DFT results

formula; space group; functional; remark; result; lab value
Cl₅MnTc; C2/m; r²SCAN+U+rVV10; -; total magnetic moment per atom 0.00 μ_B/atom; -
K₃Ni₄O₈Rb; Cmm2; DFT-r2SCAN; -; "maximum on-site magnetic moment 1.71 Bohr magnetons; saturation magnetization 0.00 T"; -
KNi2Be4As2; P4/mmm; DFT-PBEsol; -; total magnetic moment per atom 0.00 μ_B/atom; -
Ni3Sn4; C2/m; DFT-r2SCAN; -; center of gravity of the occupied Ni d-projected DOS -2.05 eV; -
CoO₄V; Fmm2; DFT-r2SCAN; the magnetic order is undecided; "maximum on-site magnetic moment 0.12 Bohr magnetons; saturation magnetization 0.03 T; magnitude of the spin polarization at the Fermi level 38 %; min(E_non-FM) − EFM 2 meV per magnetic atom"; -
ReO3-type scandium(III) fluoride; -; DFT-PBE; -; "volumetric mass density 2.52 g/cm^3; decomposition energy (negative if stable) -3966 meV atom⁻¹; atomization energy per atom 5.87 eV atom⁻¹"; density = 2.53 g/cm³ (293 K), cohesive energy = 5.86 eV per atom (heats of formation)
FeNi₃; P6₃/mmc; DFT-PBE; -; total magnetic moment per atom 1.19 μ_B/atom; FeNi3 (Pm-3m): saturation moment per atom = 1.183 μB (magnetic induction)
AlBr₆Cs₂Rb; Fm3̄m; a learned potential, harmonic, on a structure that the potential relaxed and DFT didn't; -; "frequency of the softest zone-centre optic mode with a machine-learning interatomic potential (negative when imaginary) -24 cm^-1; ML-potential frequency of the top Gamma-point phonon excluding the LO shift 302 cm^-1; lowest phonon frequency at cell-doubling wavevectors from a machine-learning potential (negative if imaginary) -22 cm^-1; wavenumber of the largest imaginary mode from a machine-learned force field (written as negative, 0 if absent) -24 cm^-1; MLIP maximum phonon frequency 336 cm^-1"; -